Simulation summary

DFT-LDA run on Na3TaSe4 [I-43m] (remark: without LO-TO splitting) finished: ω_max(Γ) = 268 cm^-1
DFT (PBEsol) run on PdSe [P42/mmc] finished: K0 = 90 GPa
GFN1-xTB (tight binding) run on cubic InN, +3% axial strain in the [110] direction finished: lowest zone-center optical phonon frequency (negative if imaginary) = 414.5 cm^-1
DFT-LDA run on Sb2SeTe2 [R3m], biaxial ε∥ = +0.8%, (0001) plane finished: calculated energy gap = 0.2 eV [measured: unstrained Sb2SeTe2 (alloy, R-3m): band gap = 0.24 eV (300 K, infrared transmission)]
PET-OMat-S (machine-learned potential) run on Mn3CuAs2 [P4mm], +3.6% axial strain in the [110] direction finished: strain energy = 8.317 meV atom⁻¹, uniaxial normal stress (compression negative) = 5.008 GPa
DFT-LDA run on Cs2AuAsCl6 [P4/mmm] (remark: doubtful: the k-mesh, or the interpolation on it, may be too coarse) finished: DOS at the Fermi level = 0.126 states/eV per atom
DFT-LDA run on Pt4CuAl10 [I4/mmm], -2.4% axial strain in the [110] direction finished: density of states N(E) averaged over approximately EF ± 0.4 eV = 0.365 states/eV per atom
SCAN run on fct PtCo (remark: not the ground state; doubtful: the run may have ended in a false, metastable or unconverged electronic or spin state) finished: density of states N(E) averaged over approximately EF ± 0.4 eV = 0.861 states/eV per atom, largest local spin magnetic moment μ_spin = 2.032 μ_B [measured: ordered moment = 1.7 μB (for Co, on a powder)]
PBE+D3(BJ) run on BiTaS2Se2 [Cm], +3% axial strain in the [010] direction finished: density of states N(E) averaged over approximately EF ± 0.2 eV = 0.245 states/eV per atom, strain energy = 5.723 meV atom⁻¹, uniaxial normal stress (compression negative) = 2.540 GPa
PET-OMat-S (machine-learned potential) run on TmZrSb [I4/mmm], +3.6% [110] uniaxial strain, lateral dimensions fixed finished: strain energy = 13.00 meV atom⁻¹, uniaxial normal stress (compression negative) = 4.411 GPa
DFT (PBE) run on Sn2GeSiO8 [Cmm2], biaxial ε∥ = +1%, (001) plane finished: lattice constant a = 6.551 Å, cell length b = 6.567 Å, lattice parameter c = 6.033 Å, volumetric mass density = 5.965 g cm⁻³, average nearest-neighbor distance = 1.895 Å, shortest O–neighbor distance in the first coordination shell = 1.809 Å
RPBE run on ordered InSb0.5As0.5 [P-4m2] finished: volume per atom = 34 Å³/atom
DFT (PBE) run on TiSiC2 [Cm], +1.2% biaxial strain in the (001) plane finished: longest center-to-vertex distance in the C coordination polyhedron = 2.102 Å, ε⊥ (normal to the (001) plane) = -0.891 %
DFT-LDA run on 33R-SiC, -2% axial strain in the [1-100] direction finished: directional harmonic mean hole mass ⟨1/mh*⟩⁻¹ = 0.679 mₑ, strain energy = 6.221 meV atom⁻¹, uniaxial normal stress (compression negative) = -9.716 GPa [measured: SiC (6H, P63mc): hole mass = 1 m_e (p-type, Hall measurements)]
WC run on Ti2Nb3CrN6 [P3m1], +2% axial strain in the [11-20] direction finished: magnetization M = 0.2 μB/atom
MACE-MPA-0 (machine-learned potential) run on MoSi3C4 [Cm], -3% axial strain in the [001] direction finished: volume per atom = 11 Å³/atom
r2SCAN+D3(BJ) run on BiTeCl [P63mc], -0.75% axial strain in the [0001] direction finished: directional harmonic mean hole mass ⟨1/mh*⟩⁻¹ = 0.804 mₑ, strain energy = 0.113 meV atom⁻¹, uniaxial normal stress (compression negative) = -0.142 GPa
DFT (PBEsol) run on V3MoNi8 [C2/m], +1.2% shear strain between [001] and [010] finished: average nearest-neighbor distance = 2.483 Å, shortest Ni–neighbor distance in the first coordination shell = 2.477 Å, longest center-to-vertex distance in the Ni coordination polyhedron = 2.576 Å
DFT (PBE) run on ReCoSi2 [P21] (remark: doubtful: it includes the strain energy of another functional's geometry) finished: formation energy per atom = -0.4 eV/atom
PBE+D3(BJ) run on 2H-CdI2 finished: volumetric mass density = 5.724 g cm⁻³, average nearest-neighbor distance = 3.001 Å, lattice constant a = 4.244 Å, lattice parameter c = 6.810 Å, shortest distance between cadmium and a neighbouring atom = 3.001 Å [measured: density = 5.67 g/cm³ (α (C6)), a = 4.24, c = 6.835 Å (α (C6))]
DFT (PBEsol) run on Zn2SeTe [P-6m2], on the lattice of Fe2SeTe (remark: doubtful) finished: density of states N(E) averaged over approximately EF ± 0.2 eV = 0.123 states/eV per atom
SevenNet-l3i5 (machine-learned potential) run on MgAgZnGe [F-43m] finished: formation energy per atom = 0.0 eV/atom
r2SCAN meta-GGA run on cotunnite-type CaF2, -3% [010] uniaxial strain, lateral dimensions fixed finished: strain energy = 5.879 meV atom⁻¹, uniaxial normal stress (compression negative) = -4.404 GPa
PET-OMat-S (machine-learned potential) run on BaSrMn2O6 [Fm-3m] (remark: not the ground state) finished: longitudinal acoustic velocity (polycrystalline average) = 6.119 km/s, isotropic aggregate VS = 3.711 km/s, Debye temperature ΘD from the average sound velocity = 528.5 K